Within PET-OMAD-S (machine-learned potential), copper indium ditelluride [P3m1] is found to have a volume of 29.6 Å³/atom. In experiments on CuInTe2 (I-42d), the volume is 29.33 Å³/atom (diffraction).
GeSi$_7$ [Amm2] (+1% biaxial strain parallel to (100)) was studied in LDA, where its volume equals 20.1 Å³/atom.